Calculated properties

hexagonal NiGaO₃ [P6₃/mmc, no. 194]
functional: CHGNet 0.3.0 (machine-learned potential)
atomic volume: 10 Å3/atom

Ba2LaRuO6 [P-1]
functional: DFT-PBEsol
remark: not the ground state; without LO-TO splitting
ω_max(Γ): 729 cm⁻¹

NaAlP2Se6 [C2]
functional: r2SCAN+D3(BJ)-ATM
formation energy: -0.6 eV atom⁻¹

orthorhombic Ag₂GeSe₂Te [Imm2, no. 44]
functional: DFT-PBEsol
minimum optical phonon frequency ω_min at the Γ point (imaginary modes negative): 23.39 cm⁻¹

triclinic AlPO₂S₂ [P1, no. 1]
functional: DFT (r2SCAN)
calculated Eg: 3.9 eV

Rb2SeCl6 [Fm-3m]
functional: hybrid DFT (HSE06)
calculated direct band gap: 3.474 eV

monoclinic SnFBr [P2₁/m, no. 11]
functional: DD-RSH-CAM
calculated Eg: 3.5 eV

monoclinic Rb₂AuCuSe₂ [C2/m, no. 12]
functional: SevenNet-0 (machine-learned potential)
atomic volume: 35 Å3/atom

hexagonal Ba₂AgCuP₂ [P-6m2, no. 187]
functional: DFT (r2SCAN)
atomic volume: 25 Å3/atom

rhombohedral Cd₃Hg₂SeTe₄ [R3m, no. 160], -0.8% biaxial strain in the (10-10) plane
functional: HISS
atomic volume: 33 Å3/atom

orthorhombic ScZrIr₂ [Cmmm, no. 65]
functional: DFT (r2SCAN)
resistivity ρ at 300 K: 16 micro-ohm cm

cubic Cu₇Sn [Fm-3m, no. 225]
functional: MACE-MPA-0 (machine-learned potential)
atomic volume: 13 Å3/atom

Cu2ZnSnS4 [I-4], +2.4% biaxial strain in the (001) plane
functional: DFT-PBEsol
remark: without LO-TO splitting
ω_max(Γ): 328 cm⁻¹
measured: unstrained Cu2ZnSnS4 (I-4): highest zone-centre phonon 352 cm⁻¹ (single crystal, polarised Raman scattering)

ZnBiInS4 [Imma]
functional: DFT-PBEsol
formation energy: -0.5 eV atom⁻¹

BaIrPdO6 [P312], -0.8% biaxial strain in the (0001) plane
functional: DFT (r2SCAN)
maximum atom-resolved spin moment: 1.216 μ_B
energy difference ΔE with respect to the unstrained lattice: 1.201 meV per atom
average of the two in-plane principal stresses (tension taken as positive): -1.597 GPa

rhombohedral Zr₂VFe₃ [R-3m, no. 166], at 16 GPa
functional: PBEsol+DMFT
largest local d moment surviving at long times in the paramagnet: 0.538 μ_B
largest instantaneous d-shell moment m_inst: 1.872 μ_B
mass enhancement m*/m: 1.601

Li2AgSn [F-43m]
functional: DFT (LDA)
formation energy: -0.4 eV atom⁻¹

orthorhombic V₅Ge [Cmmm, no. 65]
functional: DFT-PBEsol
aggregate compressional wave velocity VP: 6.459 km s⁻¹
polycrystalline transverse sound velocity: 3.153 km s⁻¹
elastic Debye temperature θD: 448.1 K

C38-type MnAlGe, +2% uniaxial strain along [001], other dimensions held
functional: SevenNet-0 (machine-learned potential)
energy difference ΔE with respect to the unstrained lattice: 4.171 meV per atom
uniaxial stress σ (positive in tension): 4.374 GPa

orthorhombic Ag₂HgSnS₂Se₂ [Fmm2, no. 42], +2.4% biaxial strain in the (001) plane, other dimensions held
functional: DFT (LDA)
energy difference ΔE with respect to the unstrained lattice: 10.98 meV per atom
average of the two in-plane principal stresses (tension taken as positive): 2.798 GPa

orthorhombic BaSI [Immm, no. 71]
functional: DFT-PBEsol
average electron effective mass: 0.77 m0

rhombohedral Ti₂SnN [R3m, no. 160]
functional: DFT (r2SCAN)
DOS near EF (about ±0.2 eV): 0.574 states/eV per atom
mean Fermi speed: 3.850 10⁵ m/s
polarization-averaged intraband plasma energy: 4.529 eV
free-carrier plasma energy in the ab plane: 5.207 eV
bare c-axis plasma frequency ωp,c: 2.705 eV
ρ × λ (directional average): 12.33 10⁻¹⁶ Ω m²

orthorhombic SrPb₄Se₂S₃ [Immm, no. 71]
functional: GW (G0W0@HSE06)
calculated direct band gap: 1.566 eV

tetragonal KBiNb₂O₆ [P4mm, no. 99]
functional: TPSS
DOS near EF (about ±0.2 eV): 0.360 states/eV per atom

chalcopyrite CdSiAs₂
functional: DFT (LDA)
formation energy: -0.1 eV atom⁻¹
measured: formation enthalpy -74.5 kJ/mol

cubic CsO₄Cl
functional: DFT (LDA)
formation energy: -1.0 eV atom⁻¹
measured: CsO4Cl (orthorhombic, Pnma): formation enthalpy -103.86 kcal/mol, or -0.75064 eV/atom (298 K)

tetragonal Ta₂VMo₃ [P4/mmm, no. 123]
functional: DFT-PBEsol
resistivity ρ at 300 K: 5 micro-ohm cm

tetragonal TiAgCu [I4mm, no. 107]
functional: hybrid DFT (HSE06)
formation energy: 0.0 eV atom⁻¹

orthorhombic Zr₃Mn₃Co₃Si₂Ge [Imm2, no. 44]
functional: DFT (r2SCAN)
formation energy: -0.3 eV atom⁻¹

orthorhombic Y₂Ir₂Cu [Immm, no. 71], -4.5% uniaxial strain along [010]
functional: DFT (r2SCAN)
DOS near EF (about ±0.2 eV): 0.651 states/eV per atom
energy difference ΔE with respect to the unstrained lattice: 17.69 meV per atom
uniaxial stress σ (positive in tension): -6.469 GPa

triclinic Ag₂NbAsO₆ [P-1, no. 2]
functional: DFT (r2SCAN)
remark: without LO-TO splitting
ω_max(Γ): 901 cm⁻¹

Hf2MoPd [P4/mmm]
functional: rev-vdW-DF2
atomic volume: 18 Å3/atom